Computed values

Task: estimate the RPBE result for the (001) facet of MnPd2Cd (P2/m, no. 10).
Answer: RPBE-calculated hydrogen adsorption energy ΔE_H* 0.06 eV

Task: estimate the RPA, on RPBE's structures result for the (001) facet of Na4RuIr3Ge4 (P-42m, no. 111) (sites: 1).
Answer: RPA adsorption energy of H -0.31 eV, E_ads^RPA(CO) -0.09 eV and RPA relative adsorption energy Ead(H) − Ead(CO) -0.22 eV

Task: estimate the RPBE result for Zr2Ge3 (Pmmn) (slab: large) (remark: +0.17 eV on another face).
Answer: RPBE-calculated hydrogen adsorption energy ΔE_H* -0.17 eV

Task: estimate the r2SCAN result for the (213) facet of W2AlGeSi2 (Aem2, no. 39).
Answer: specific surface energy 2.3 J m-2

Q: What does r2SCAN give for Fe2Pt (P2/m)?
A: The largest local moment is 3.23 Bohr magnetons, the μ0M is 1.89 T, the abs((N_↑ − N_↓)/(N_↑ + N_↓)) at EF is 63 % and the energy of the lowest non-ferromagnetic order relative to the ferromagnetic state is 32 meV per magnetic atom.

Task: estimate the HSE06+D3 result for Cs4Li3MgBiTe3 (C2/m, no. 12).
Answer: calculated bandgap 2.0 eV

Task: estimate the r2SCAN result for Ag3Mg6ZnAl2Te12 (I-42m, no. 121).
Answer: bulk elastic modulus 41 GPa

Task: estimate the PBEsol result for NbNF2 (P3121).
Answer: ΔHf -2.2 eV per atom

Q: What does r2SCAN give for Na2Zr6O6N3 (P-31m, no. 162)?
A: The rigidity modulus is 72 GPa and the Young's modulus is 180 GPa.

Q: What does r2SCAN give for W3TeO12 (P1, no. 1)?
A: The mean atomic volume is 13 Å3/atom.

Task: estimate the HSE06 result for Ca2MgWO6 (P21/c).
Answer: static k value 20
Measurements on Ca2MgWO6 (P21/c) find a static permittivity of 18.37 (polycrystal, microwave dielectric measurement).

Task: estimate the r2SCAN result for the point defect C_i in Pd5Ge2 (C2/c, no. 15).
Answer: binding energy (BE) of one additional C atom -2.22 eV, excess volume of the cell with one added C atom over the pristine cell 8.2 Å^3 and net cell magnetic moment change ΔM for one added C atom 0.00 Bohr magnetons